Computed values

| Crystal | Symmetry | Theory | Mean atomic volume [Å³ per atom] | experiment |
|---|---|---|---|---|
| Co2B | I4/mcm | r²SCAN+rVV10 | 8.5 | volume = 8.85 Å³/atom (diffraction) |
| beta-gallium monoselenide | P63/mmc | r²SCAN+rVV10 | 24.5 | volume = 24.24 Å³/atom (diffraction) |
| DyBi2O4I | P4/mmm | r2SCAN meta-GGA | 18.5 | volume = 18.23 Å³/atom (diffraction) |
| post-perovskite calcium titanium trioxide | Cmcm | HSE06 hybrid DFT | 10.9 | CaTiO3 (Pnma): volume = 11.18 Å³/atom (diffraction) |